DFT results

r²SCAN+D3(BJ) predicts that S₆Te₄Zr₅ (space group P3m1) has a D(E) averaged from about 0.4 eV below to about 0.4 eV above EF of 0.256 states/eV per atom.

HSE12 gives Mo₁₅Ta (space group Pm3̄m) (+1% biaxial strain in the (001) plane) a D(E) averaged from about 0.4 eV below to about 0.4 eV above EF of 0.400 states/eV per atom and a mean in-plane normal stress in the tension-positive convention of 5.734 GPa.

v2-sregTM gives LaSc3Co4Ge2Si2 (space group I4mm) a D(E) averaged from about 0.4 eV below to about 0.4 eV above EF of 0.726 states/eV per atom.

rVV10 predicts that Cr2OTeCl2 (space group Pmmn) (at 1 GPa) has a D(E) averaged from about 0.4 eV below to about 0.4 eV above EF of 0.486 states/eV per atom, a spin polarization ratio near the Fermi energy of 85.36 % and a largest atomic spin magnetic moment of 2.972 μB.

DFT (PBEsol) predicts that Mo₆NbTa₅ (space group Immm) has a D(E) averaged from about 0.4 eV below to about 0.4 eV above EF of 0.714 states/eV per atom.

DFT (r2SCAN) gives Co₈Mn₄Ta₃V (space group Pm3̄m) (+1.5% biaxial strain in the (111) plane, other dimensions held) a D(E) averaged from about 0.4 eV below to about 0.4 eV above EF of 0.461 states/eV per atom, a spin polarization ratio near the Fermi energy of 73.50 % and a largest atomic spin magnetic moment of 3.605 μB.

DFT (LDA) gives MoNbSeTe₃ (space group P6̄m2) (-0.75% uniaxial strain along [1-100]) a D(E) averaged from about 0.4 eV below to about 0.4 eV above EF of 0.546 states/eV per atom.

DFT (PBEsol) predicts that hexagonal Laves phase Mn2Co3Ge (space group P63/mmc) (-1% biaxial strain in the (11-20) plane) has a D(E) averaged from about 0.4 eV below to about 0.4 eV above EF of 1.179 states/eV per atom, a spin polarization ratio near the Fermi energy of -31.50 %, a largest atomic spin magnetic moment of 3.295 μB, an energy difference ΔE with respect to the unstrained lattice of 1.508 meV per atom and a mean in-plane normal stress in the tension-positive convention of -2.581 GPa.

DFT (LDA) gives MnTe2 (space group C2/m) a D(E) averaged from about 0.4 eV below to about 0.4 eV above EF of 0.727 states/eV per atom, a spin polarization ratio near the Fermi energy of -11.87 % and a largest atomic spin magnetic moment of 3.131 μB. Experiment gives MnTe2 (Pa-3) an ordered moment of 4.28 μB (for Mn, at 4 K).

HISS gives GaN₂Ti₃ (space group P6₃/mmc) (at 2.5 GPa) a D(E) averaged from about 0.4 eV below to about 0.4 eV above EF of 0.368 states/eV per atom.

v2-sregTM predicts that Ni₂RuSi₅Ti₂ (space group I4mm) (I4mm order with 69% unlike pairs) has a D(E) averaged from about 0.4 eV below to about 0.4 eV above EF of 0.477 states/eV per atom.

DFT (r2SCAN) gives Ag₉Cr₂Ti (space group P4/mmm) (on the lattice of TiCr2Pt9) a D(E) averaged from about 0.4 eV below to about 0.4 eV above EF of 0.468 states/eV per atom, a spin polarization ratio near the Fermi energy of 10.91 %, a Voigt–Reuss–Hill shear modulus of 43.55 GPa, a Young's modulus E in the Hill approximation of 122.1 GPa, a C11 of 231.7 GPa and a C12 of 195.4 GPa.

DFT (LDA) predicts that Ir3Ge7-type Mo₃Sb₇ (+2% uniaxial strain along [001]) has a D(E) averaged from about 0.4 eV below to about 0.4 eV above EF of 0.816 states/eV per atom.

WC gives C₄HfSi₂W (space group P3m1) (P3m1 order with 30% unlike pairs) a D(E) averaged from about 0.4 eV below to about 0.4 eV above EF of 0.320 states/eV per atom.

HISS gives Hf₃MnPd₁₂ (space group P4/mmm) a D(E) averaged from about 0.4 eV below to about 0.4 eV above EF of 0.169 states/eV per atom, a spin polarization ratio near the Fermi energy of 0.71 % and a largest atomic spin magnetic moment of 4.624 μB.

DFT (LDA) gives Mo₃NbTaTi (space group P2₁/m) a D(E) averaged from about 0.4 eV below to about 0.4 eV above EF of 0.970 states/eV per atom.